Computed values

Calculations on a 2D slab of Ge<sub>2</sub>TeSe in Pmc2<sub>1</sub> (layer number N = 1) with MACE-MPA-0 (machine-learned potential) (remark: doubtful: it includes the strain energy of another functional's geometry) yield a formation energy from the elements of -0.11 eV atom⁻¹.
Calculations on In<sub>2</sub>Al<sub>5</sub>GaO<sub>12</sub> in P1 with PBEsol (remark: doubtful: it includes the strain energy of another functional's geometry) yield a formation energy from the elements of -2.48 eV atom⁻¹.
With r2SCAN, we obtain for HfZrSSe<sub>3</sub> in C2/m (remark: doubtful: it includes the strain energy of another functional's geometry) a formation energy from the elements of -1.63 eV atom⁻¹.
Calculations on Li<sub>4</sub>C<sub>2</sub>PN<sub>3</sub> in Amm2 with PBEsol yield a formation energy from the elements of -0.48 eV atom⁻¹.
With r2SCAN+D3(BJ), we obtain for trirutile MgSb<sub>2</sub>O<sub>6</sub> a formation energy from the elements of -2.00 eV atom⁻¹. When it is measured, the formation enthalpy is -1743 kJ/mol (bystromite (tetragonal), powder, 298.15 K, high-temperature oxide melt solution calorimetry).
Calculations on Y<sub>2</sub>TaNbO<sub>8</sub> in P2 with PBEsol (remark: doubtful: it includes the strain energy of another functional's geometry) yield a formation energy from the elements of -3.33 eV atom⁻¹.
With r2SCAN, we obtain for InGaAl6P6As2 in Cm (remark: doubtful: it includes the strain energy of another functional's geometry) a formation energy from the elements of -0.64 eV atom⁻¹.
With PET-OMAD-S (machine-learned potential), we obtain for Pd2Au3Ag in C2/m a formation energy from the elements of -0.07 eV atom⁻¹.
With LDA, we obtain for CaAl<sub>2</sub>PbSi in P3m1 (remark: doubtful: it includes the strain energy of another functional's geometry) a formation energy from the elements of -0.20 eV atom⁻¹.
With PBEsol, we obtain for Ti<sub>2</sub>NbCo<sub>9</sub> in Cmmm a formation energy from the elements of -0.27 eV atom⁻¹.
Calculations on a 2D slab of CoBi<sub>2</sub>Se<sub>4</sub> in R-3m (layer number N = 1) with PET-OMat-S (machine-learned potential) (remark: doubtful: it includes the strain energy of another functional's geometry) yield a formation energy from the elements of -0.21 eV atom⁻¹.
Calculations on a 2D slab of Zn<sub>2</sub>Sn<sub>2</sub>Se<sub>3</sub>Te<sub>3</sub> in Cm (layer number N = 1) with PBE+D3(BJ) yield a formation energy from the elements of -0.12 eV atom⁻¹.
With r2SCAN, we obtain for Rb<sub>5</sub>H<sub>4</sub>Cl in I4/mmm (remark: doubtful: it includes the strain energy of another functional's geometry) a formation energy from the elements of -0.58 eV atom⁻¹.
Calculations on Hf12CoAgBi4 in P-62m with MACE-MPA-0 (machine-learned potential) yield a formation energy from the elements of -0.17 eV atom⁻¹.
With LDA, we obtain for ScInN<sub>2</sub> in P3m1 a formation energy from the elements of -1.27 eV atom⁻¹.
With PW91, we obtain for Tl<sub>2</sub>VCS in P-6m2 (remark: doubtful: it includes the strain energy of another functional's geometry) a formation energy from the elements of 0.29 eV atom⁻¹.
With AM05, we obtain for Sc<sub>5</sub>In<sub>3</sub>N<sub>8</sub> in Cmm2 (remark: doubtful: it includes the strain energy of another functional's geometry) a formation energy from the elements of -1.11 eV atom⁻¹.
Calculations on ZrNbC2 in R-3m with PET-MAD-S 1.6 (machine-learned potential) yield a formation energy from the elements of -0.89 eV atom⁻¹.
With MACE-MPA-0 (machine-learned potential), we obtain for Ti2VW3N6 in Imm2 a formation energy from the elements of -0.82 eV atom⁻¹.
Calculations on Sr<sub>2</sub>N in R-3m with MACE-MPA-0 (machine-learned potential) yield a formation energy from the elements of -0.59 eV atom⁻¹.
Calculations on Hf2TiCN2 in I4/mmm with r2SCAN+SOC yield a formation energy from the elements of -1.67 eV atom⁻¹.
With PW91, we obtain for PdPt<sub>3</sub>Al<sub>3</sub>Ge in P1 (remark: doubtful: it includes the strain energy of another functional's geometry) a formation energy from the elements of -0.81 eV atom⁻¹.
With PBEsol, we obtain for TaMoCN in P3m1 a formation energy from the elements of -0.56 eV atom⁻¹.
With MACE-MPA-0 (machine-learned potential), we obtain for In4Ga2P3As3 in Cm a formation energy from the elements of -0.27 eV atom⁻¹.